formula  space group  case  theory  remark  result  experiment
fluorite-type Ga2Pt  Fm-3m  -  r2SCAN  -  net magnetic moment μ 0.00 μ_B/atom  -
triclinic Nb2Ba5O10  P1  -  r2SCAN  -  theoretical density 5.02 g/cm³; atomisation energy per atom 6.07 eV/atom  -
orthorhombic GaLaSr  Cmcm  -  r2SCAN+rVV10  -  heat of formation -0.41 eV/atom  -
TaC–HfO2–SiO2 heterostructure with 2.5 nm of HfO2, 0.5 nm of SiO2 and an oxygen plane hosting 3 C  -  -  PBEsol interface line-up with HSE06 oxide band edges  -  gate effective work function 4.59 eV  -
magnesium-doped c-GaN with a doping level of 10^15.8 cm⁻³, grown in 10^0 bar of hydrogen at 1100 °C (anion share 1) and post-annealed at 860 °C  -  -  Ours   (r2SCAN)  hydrogen from H2 or its compound with the anion, whichever gives it the lower chemical potential  Fermi energy εF at a temperature of 300 K 0.250 eV; acceptor ionisation energy 0.127 eV  -
tetragonal RhYSi3  I4mm  (101) face  r2SCAN  -  surface formation energy 1.39 J m⁻²  -
triclinic Ac8As8O25  P1  neutral V_O, O-rich  LDA  -  formation enthalpy 2.29 eV  -
C-polar (111) surface of zinc-blende SiC at +3% applied strain with NC at two-thirds of the sites and phosphorus at the rest  -  -  Ours   (LDA)  -  energy change upon grafting 0.392 eV per site; ionisation potential 9.98 eV; electron affinity 8.85 eV  -
orthorhombic Cu3LiSiS4  Pnma  -  HSE06  -  computed direct gap Eg^dir 2.92 eV  -
Ge with 50% Si, doped with 10^19.5 cm⁻³ Ga, grown at 900 °C  -  -  HSE (25% exact exchange in Si, 33% in Ge) defect energies with mass action  in holes, at the solubility limit  doping limit in cm⁻³ (log10) 20.28  -
K3Zn2F7  I4/mmm  -  r2SCAN  -  volume per atom 14.4 Å3/atom  volume = 14.54 Å³/atom (diffraction)
Li3SbO4  P2/c  -  r2SCAN  -  computed energy band gap 4.09 eV  -